Simulation summary

| compound | symmetry | case | method | remark | mean atomic volume [Å^3/atom] | expt. |
|---|---|---|---|---|---|---|
| Hf5TiS6 | P-62m | - | PET-OMAD-S (machine-learned potential) | - | 16.3 | - |
| VTe2 | P63mc | - | r²SCAN+D3(BJ) | - | 26.0 | VTe2 (C2/m): volume = 24.47 Å³/atom (diffraction) |
| Sn2SSeTe2 | P3m1 | - | r²SCAN+rVV10 | - | 28.1 | - |
| LuSc3S4F4 | I4mm | - | r2SCAN meta-GGA | - | 14.2 | - |
| LaFeCo2 | R-3m | - | DFT (PBEsol) | - | 16.9 | - |
| AuLaO2 | P63/mmc | - | r2SCAN meta-GGA | - | 16.0 | - |
| Mg2Pb3S3Se2 | R-3m | - | DFT (PBEsol) | - | 23.5 | - |
| Hg2Cd3S4Se | R3m | +3% biaxial strain in the (0001) plane | vdW-DF2 | - | 30.5 | - |
| WReTe4 | R3m | - | r²SCAN+rVV10 | - | 26.2 | - |
| CuAg | P-6m2 | - | HSE06 hybrid DFT | - | 15.1 | - |
| MnWPt10 | C2/m | - | MACE-MPA-0 (machine-learned potential) | not the ground state | 15.5 | - |
| BaCa2Sr3F6 | C2/m | - | DFT (PBEsol) | - | 23.6 | - |